Computed values

| compound | symmetry | case | measured | method | volume per atom [Å3/atom] |
|---|---|---|---|---|---|
| hexagonal TaTiSi | P-62m, No. 189 | - | - | rev-vdW-DF2 | 15.7 |
| tetragonal TiTaV2Ge2 | P4mm, No. 99 | - | - | SG4 | 14.8 |
| monoclinic Ba2LaTaO6 | C2/m, No. 12 | at 5 GPa | - | HSE06 | 15.5 |
| rhombohedral MgLa2SnO6 | R-3, No. 148 | - | - | r2SCAN | 12.9 |
| cubic V3In | Pm-3n, No. 223 | at 6 GPa | - | HSE06 | 14.4 |
| KLiRbIrH6 | F-43m | - | - | PBEsol | 13.9 |
| rock-salt SnSe | Fm-3m, No. 225 | - | volume 27.27 Å³/atom (diffraction) | HISS | 27.0 |
| face-centered cubic Pt | - | +2% uniaxial strain along [111] | unstrained Pt (Fm-3m): volume 15.08 Å³/atom (diffraction) | r²SCAN+rVV10 | 15.3 |
| rhombohedral Cd3Zn4Se7 | R3m, No. 160 | - | - | r2SCAN | 25.3 |
| trigonal ZrTiSnS6 | P3m1, No. 156 | - | - | PET-OMAD-S+D3(BJ) (machine-learned potential) | 19.5 |
| hexagonal Na2AgCuTe2 | P-6m2, No. 187 | - | - | PET-MAD-S 1.6+D3(BJ) (machine-learned potential) | 24.3 |
| hexagonal Al3PAs2 | P63mc, No. 186 | - | - | PET-MAD-S 1.6 (machine-learned potential) | 22.1 |